Calculations on Pb$_2$HfSnO$_6$ (P4/mmm, #123) (at 5 GPa) with HSE06@PBE yield a calculated bandgap energy of 3.6 eV.

With DFT-HSE06, we obtain for a sheet of MoWSe4 (remark: doubtful: the k-points may have missed a band edge, or a crossing of bands) a calculated bandgap energy of 0.3 eV.

With DFT-PBEsol, we obtain for WMoO6 (Pmma) (remark: doubtful: the gap is so narrow that the bands may be crossed or inverted) a calculated bandgap energy of 0.1 eV.

With GW (G₀W₀@PBE), we obtain for SbGaN$_2$ (P3m1, #156) a calculated bandgap energy of 0.6 eV.

With PBE0, we obtain for CoSbS (P213) (-1% uniaxial strain along [001]) (remark: doubtful: the step to a band edge, which was taken from another method's bands, may not hold here) a calculated bandgap energy of 2.2 eV. In experiments on unstrained CoSbS (Pbca), the band gap is 0.62 eV (single crystal, 10 K, absorption edge in optical conductivity).

Calculations on Hf$_3$GeO$_8$ (P$\bar{4}$3m, #215) with GW (G₀W₀@PBE) yield a calculated bandgap energy of 5.9 eV.

With LAK, we obtain for ordered Sn$_{0.5}$Si$_{0.5}$O$_2$ (P2, #3) a calculated bandgap energy of 3.0 eV.

Calculations on high quartz (SiO$_2$) (+1.2% biaxial strain in the (10-10) plane) with HSE06@PBE yield a calculated bandgap energy of 7.4 eV. In the lab, unstrained SiO2 (amorphous, fused silica) shows a band gap of 9.0 eV (298 K).

With PBE0@PBE, we obtain for In2AlGaO6 (R3) (-3% biaxial strain in the (0001) plane) a calculated bandgap energy of 4.5 eV.

With DFT-PBEsol, we obtain for MgCdHF$_3$ (Cmcm, #63) (at 6 GPa) a calculated bandgap energy of 4.4 eV.

With DFT-PBEsol, we obtain for CuPt-ordered GaP$_{0.5}$As$_{0.5}$ (R3m, #160) a calculated bandgap energy of 1.0 eV. In the lab, GaP0.5As0.5 (alloy, F-43m) shows a band gap of 2.05 eV.

With AM05, we obtain for ZnRuP$_2$ (R3m, #160) a calculated bandgap energy of 0.0 eV.

With DFT-PBEsol, we obtain for CrMoCN (P$\bar{6}$m2, #187) (at 4 GPa) a calculated bandgap energy of 0.0 eV.

With DFT-HSE06, we obtain for As2Se3 (C2/m) a calculated bandgap energy of 1.0 eV. As measured, As2Se3 (amorphous) has an optical gap of 1.8 eV (300 K, optical absorption).

With DFT-HSE06, we obtain for Ge3Si (P-3m1) (+1.6% uniaxial strain along [0001], other dimensions held) a calculated bandgap energy of 0.7 eV.

Calculations on Sr$_2$HfGeO$_6$ (Fm$\bar{3}$m, #225) (at 5 GPa) with DFT-PBEsol yield a calculated bandgap energy of 4.8 eV.

Calculations on MoRu$_3$ (P6$_3$/mmc, #194) with LDA (VWN) yield a calculated bandgap energy of 0.0 eV.

Calculations on BaCaTi$_2$O$_6$ (P4/mmm, #123) (at 3 GPa) with DFT-PBE yield a calculated bandgap energy of 1.8 eV.

Calculations on GaB$_2$N$_2$As (P3m1, #156) with DFT (LDA) yield a calculated bandgap energy of 0.0 eV.

With DFT-PBEsol, we obtain for ordered GeSe$_{0.8}$Te$_{0.2}$ (C2/m, #12) (at 1.5 GPa) a calculated bandgap energy of 0.0 eV.

With DFT (LDA), we obtain for MgCdZn2O4 (Pm) (+2% uniaxial strain along [001], other dimensions held) a calculated bandgap energy of 0.7 eV.

With DFT-PBE, we obtain for La$_2$MgSnO$_6$ (Fm$\bar{3}$m, #225) (at 10 GPa) a calculated bandgap energy of 3.2 eV.

With DFT-r2SCAN, we obtain for Fe$_5$CoPtNi (P4/mmm, #123) a calculated bandgap energy of 0.0 eV.

Calculations on Y3In5N8 (Cmm2) (+1.2% biaxial strain in the (001) plane) with rVV10 yield a calculated bandgap energy of 1.0 eV.

With DFT-PBE, we obtain for ZnAl (R$\bar{3}$m, #166) (+3% biaxial strain in the (0001) plane, other dimensions held) a calculated bandgap energy of 0.0 eV.

Calculations on CsCu3S2 (C2/m) with DFT-PBEsol yield a calculated bandgap energy of 0.6 eV.

Calculations on In3GaP4 (P-43m) (-3% biaxial strain in the (001) plane) with HSE06@PBE yield a calculated bandgap energy of 1.6 eV. In the lab, In0.75Ga0.25P (P63mc) shows a band gap of 1.6 eV (nanostructure, 10 K, photoluminescence assigned to band-to-band emission).

With r2SCAN+rVV10, we obtain for WV3SeTe7 (Pm) a calculated bandgap energy of 0.0 eV.

With r2SCAN+rVV10, we obtain for Al2SeS (P-6m2) a calculated bandgap energy of 1.5 eV.

With optB88-vdW, we obtain for eta-Cu2In (P63/mmc) (at 5 GPa) a calculated bandgap energy of 0.0 eV.

Calculations on AsBNP (P3m1, #156) with HSEsol yield a calculated bandgap energy of 0.0 eV.

Calculations on AlYO$_3$ (P3m1, #156) with GW (G₀W₀@PBE) yield a calculated bandgap energy of 4.7 eV.